First-principles data

- orthorhombic Pb$_{2}$HfTiO$_{6}$ (Pmm2): rVV10+U (remark: doubtful) directionally averaged hole effective mass (harmonic mean) 0.546 m_0
- orthorhombic HfTiGe$_{2}$ (Pmn2$_{1}$): PET-OMAD-S (machine-learned potential) cell volume per atom 16.7 Å3/atom
- trigonal AgAuCuBi (P3m1): DFT (r2SCAN) DOS near E$_{F}$ (about ±0.2 eV) 0.395 states/eV per atom, mean Fermi velocity ⟨v$_{F}$⟩ 8.084 10⁵ m/s
- orthorhombic PtNi$_{3}$Si$_{4}$ (Pmc2$_{1}$), biaxially strained by -1.5% in the (001) plane: DFT (PBE) maximum first-shell bond length around platinum 2.795 Å, strain perpendicular to the (001) plane 1.373 %
- Pt4GeV (P-6m2), +2.4% biaxial strain in the (0001) plane: DFT-LDA DOS near E$_{F}$ (about ±0.2 eV) 0.928 states/eV per atom, spin polarization ratio near the Fermi energy 27.11 %, highest spin moment of any atom 0.980 μ_B
- zinc-blende mercury oxide: MACE-MPA-0 (machine-learned potential) cell volume per atom 18.7 Å3/atom [experiment: HgO (Imm2): volume 16.13 Å³/atom (diffraction)]
- monoclinic HfZr$_{2}$N$_{3}$ (P2$_{1}$/m), +1% [100] uniaxial strain: PET-OMat-S (machine-learned potential) energy difference ΔE with respect to the unstrained lattice 1.043 meV per atom, uniaxial stress (+ tensile, − compressive) 2.799 GPa
- Ta2Te3Se, sheet: HSEsol calculated band-gap energy 0.00 eV
- orthorhombic RuIrCu$_{6}$Al$_{8}$ (Cmmm), -0.5% [100] uniaxial strain: DFT (PBE) maximum first-shell bond length around copper 3.112 Å, strain averaged over the two transverse directions 0.197 %
- R-manganese(IV) oxide, biaxially strained by +1.5% in the (001) plane: DFT (PBE) cell volume per atom 10.3 Å3/atom [experiment: unstrained MnO2 (Pnma): volume 9.87 Å³/atom (diffraction)]
- trigonal TiCoNiSi$_{6}$ (P3m1), +2% [11$\bar{2}$0] uniaxial strain: DFT-LDA DOS near E$_{F}$ (about ±0.2 eV) 0.274 states/eV per atom
- WZ aluminium arsenide: DFT (PBEsol) G$_{VRH}$ 37.84 GPa, modulus of elasticity (Hill average) 96.64 GPa, total-energy difference E − E_Pa$\bar{3}$ -117.6 meV per atom, polycrystalline Poisson's ratio ν (Hill average) 0.277, Vickers hardness predicted by an empirical model 5.713 GPa [experiment: AlAs (F-43m): shear modulus 42.4 GPa, Young's modulus 116 GPa; AlAs (zincblende, F-43m): Poisson's ratio 0.3, Vickers hardness 5 GPa]
- tetragonal RuCoPdSi$_{6}$ (I4mm): PET-OMat-S (machine-learned potential) formation energy -0.34 eV/atom
- cubic KF (potassium fluoride) (Fm$\bar{3}$m), under 10 GPa: HSE06@PBE calculated min. direct gap 9.447 eV [experiment: KF (rocksalt, Fm-3m) at ambient pressure: band gap 10.7 eV]
- HfZrN2Cl2, sheet: DFT (PBEsol) length of lattice vector a 3.572 Å, mean distance to the closest neighbouring atom 2.316 Å, out-of-plane distance between the outermost atoms 6.173 Å
- cubic ScP (scandium monophosphide) (Fm$\bar{3}$m), under 16 GPa: DFT (PBEsol) length of lattice vector a 5.039 Å, crystal density 3.942 g/cm3, mean distance to the closest neighbouring atom 2.519 Å [experiment: ScP (Fm-3m) at ambient pressure: density 3.364 g/cm³ (X-ray); ScP (NaCl type, Fm-3m) at ambient pressure: a = 5.312 Å]